Nb2CrFe3 [P6_3/mmc, no. 194] (+2.4% strain along the [0001] axis, no transverse cell relaxation) was studied in PBEsol, where its average nearest-neighbor distance equals 2.499 Å, its min. Cr–1NN distance equals 2.413 Å and its longest center-to-vertex distance in the Cr coordination polyhedron equals 2.413 Å.
Within HSE06, BaZrO3 [P2_1/m, no. 11] (constrained to the BaTiO3 lattice) is found to have an average nearest-neighbor distance of 2.065 Å and an average distance from the Zr site to its 5 nearest neighbors of 2.006 Å.
B2 YbZn was studied in r²SCAN (remark: doubtful), where its average nearest-neighbor distance equals 3.071 Å, its a equals 3.546 Å and its average distance from the Zn site to its 8 nearest neighbors equals 3.071 Å. Experimentally, YbZn (Pm-3m) has a = 3.629 Å (diffraction).
CrIr3Rh2 [Amm2, no. 38] was studied in r²SCAN, where its average nearest-neighbor distance equals 2.638 Å, its a equals 4.305 Å, its lattice constant b equals 2.708 Å, its lattice parameter c equals 14.03 Å and its average distance from the Rh site to its 12 nearest neighbors equals 2.686 Å.
Pb2GeSe4 [P2_1/m, no. 11] (constrained to the Ba2GeSe4 lattice) was studied in HSE06, where its average nearest-neighbor distance equals 2.511 Å and its average distance from the Pb site to its 11 nearest neighbors equals 3.584 Å.
ordered Cu2Cd0.5Hg0.5SnSe2Te2 [Amm2, no. 38] (constrained to the Cu4ZnHgSn2Se4Te4 lattice) was studied in r²SCAN, where its average nearest-neighbor distance equals 2.505 Å and its average distance from the Cd site to its 4 nearest neighbors equals 2.731 Å.
WTeO6 [P6/mmm, no. 191] (+2.4% biaxial strain in (11-20), no Poisson relaxation) was studied in r²SCAN, where its average nearest-neighbor distance equals 1.923 Å, its min. O–1NN distance equals 1.889 Å and its longest center-to-vertex distance in the O coordination polyhedron equals 1.951 Å.
Within r²SCAN, TiWMn [I4mm, no. 107] (+2% biaxial strain in (110), no Poisson relaxation) is found to have an average nearest-neighbor distance of 2.585 Å, a min. Ti–1NN distance of 2.632 Å and a longest center-to-vertex distance in the Ti coordination polyhedron of 3.239 Å.
CrRh3 [Pm-3m, no. 221] (+3.6% strain along the [111] axis, no transverse cell relaxation) was studied in r²SCAN, where its average nearest-neighbor distance equals 2.680 Å, its min. Cr–1NN distance equals 2.680 Å and its longest center-to-vertex distance in the Cr coordination polyhedron equals 2.745 Å.
ordered Cd0.6Hg0.4S [Imm2, no. 44] (+1.5% biaxial strain in (001), no Poisson relaxation) was studied in HSE06, where its average nearest-neighbor distance equals 2.580 Å, its min. S–1NN distance equals 2.577 Å and its longest center-to-vertex distance in the S coordination polyhedron equals 2.591 Å.
MnFe8Co2Ni [Pmm2, no. 25] (constrained to the MnFe8Pt2Ni lattice) was studied in PBEsol (remark: doubtful), where its average nearest-neighbor distance equals 2.512 Å and its average distance from the Co site to its 12 nearest neighbors equals 2.554 Å.
YbPd2Pt [P4/mmm, no. 123] (+1.6% biaxial strain in (001), no Poisson relaxation) was studied in r²SCAN (remark: doubtful), where its average nearest-neighbor distance equals 2.894 Å and its min. Yb–1NN distance equals 2.894 Å.
Al4N3P [Cm, no. 8] (constrained to the Ga4N3P lattice) was studied in r²SCAN, where its average nearest-neighbor distance equals 1.994 Å and its average distance from the Al site to its 4 nearest neighbors equals 2.065 Å.
In3Al2As2Sb3 [R3m] (-3% biaxial strain in the (0001) plane, other dimensions held) was studied in r²SCAN, where its average nearest-neighbor distance equals 2.611 Å, its min. Sb–1NN distance equals 2.630 Å and its longest center-to-vertex distance in the Sb coordination polyhedron equals 2.763 Å.
Within r²SCAN, C11b NbSi2 [I4/mmm] (+6.75% shear strain between [100] and [001]) is found to have an average nearest-neighbor distance of 2.610 Å, a min. Nb–1NN distance of 2.653 Å and a longest center-to-vertex distance in the Nb coordination polyhedron of 2.732 Å.
InCu2SnBi [C2/m, no. 12] (constrained to the InAu2SnBi lattice) was studied in r²SCAN, where its average nearest-neighbor distance equals 2.735 Å and its average distance from the Cu site to its first coordination shell equals 2.836 Å.
Ru3PtNiAl5 [P4mm, no. 99] ([001], [100] shear strain component = +3%) was studied in r²SCAN, where its average nearest-neighbor distance equals 2.530 Å, its min. Pt–1NN distance equals 2.629 Å and its longest center-to-vertex distance in the Pt coordination polyhedron equals 3.004 Å.
ScCr2Ge2 [I4/mmm, no. 139] (-1.5% biaxial strain in (001), no Poisson relaxation) was studied in r²SCAN, where its average nearest-neighbor distance equals 2.537 Å, its min. Sc–1NN distance equals 2.970 Å and its longest center-to-vertex distance in the Sc coordination polyhedron equals 3.361 Å.
ZnBi2Te [R3m] (on the lattice of ZnSb2Te) was studied in rev-vdW-DF2, where its average nearest-neighbor distance equals 2.740 Å and its average distance from the Bi site to its first coordination shell equals 2.952 Å.
ordered Rb0.25Li0.75GaH [Pm, no. 6] was studied in r²SCAN (remark: doubtful), where its average nearest-neighbor distance equals 1.894 Å.
Within PBEsol, InRhCo2C [P4/mmm, no. 123] (constrained to the MgRhCo2C lattice) is found to have an average nearest-neighbor distance of 2.055 Å and an average distance from the In site to its 12 nearest neighbors of 2.712 Å.
Within PBEsol, Fe9Al8In4 [P1, no. 1] (+2.25% biaxial strain in (100), no Poisson relaxation) is found to have an average nearest-neighbor distance of 2.499 Å, a min. In–1NN distance of 2.577 Å and a longest center-to-vertex distance in the In coordination polyhedron of 3.344 Å.
RbY2TlSe4 [P-6m2, no. 187] (+2% biaxial strain in (11-20), no Poisson relaxation) was studied in HSE06, where its average nearest-neighbor distance equals 3.034 Å, its min. Se–1NN distance equals 2.895 Å and its longest center-to-vertex distance in the Se coordination polyhedron equals 2.917 Å.
Within PBEsol, HfO2 [I4_1/amd, no. 141] (constrained to the AmO2 lattice) is found to have an average nearest-neighbor distance of 2.170 Å and an average distance from the Hf site to its 6 nearest neighbors of 2.192 Å.
Within r2SCAN+D3(BJ), C3F3BrN2S3 [P2_1/m, no. 11] (constrained to the C3H3BrN2S3 lattice) is found to have an average nearest-neighbor distance of 1.458 Å and an average distance from the F site to its first coordination shell of 1.332 Å.
SrTi2HfO6 [P-6m2, no. 187] (constrained to the SrAl2HfO6 lattice) was studied in PBEsol, where its average nearest-neighbor distance equals 2.040 Å and its average distance from the Ti site to its 6 nearest neighbors equals 2.170 Å.
Mn5HgS4Se2 [P3m1, no. 156] (constrained to the Cd5HgS4Se2 lattice) was studied in HSE06, where its average nearest-neighbor distance equals 2.555 Å and its average distance from the Mn site to its 4 nearest neighbors equals 2.580 Å.
MnNi6Al [P4/mmm] (on the lattice of MnNi6In) was studied in r²SCAN, where its average nearest-neighbor distance equals 2.554 Å and its average distance from the Al site to its 12 nearest neighbors equals 2.556 Å.
Within r²SCAN, Cu5Sn [R32, no. 155] ([1-100], [0001] shear strain component = +2.25%) is found to have an average nearest-neighbor distance of 2.594 Å, a min. Cu–1NN distance of 2.568 Å and a longest center-to-vertex distance in the Cu coordination polyhedron of 2.704 Å.
Within r²SCAN, Y2NiPdAs2 [Pmc2_1, no. 26] (+1.6% strain along the [010] axis, no transverse cell relaxation) is found to have an average nearest-neighbor distance of 2.595 Å, a min. Ni–1NN distance of 2.346 Å and a longest center-to-vertex distance in the Ni coordination polyhedron of 2.347 Å.
RbO3I [R3m, no. 160] (constrained to the KO3I lattice) was studied in r²SCAN (remark: doubtful), where its average nearest-neighbor distance equals 2.063 Å.
Sr2TaO4 [I4/mmm, no. 139] (+3% strain along the [100] axis, no transverse cell relaxation) was studied in r²SCAN, where its average nearest-neighbor distance equals 2.153 Å, its min. O–1NN distance equals 2.012 Å and its longest center-to-vertex distance in the O coordination polyhedron equals 2.072 Å.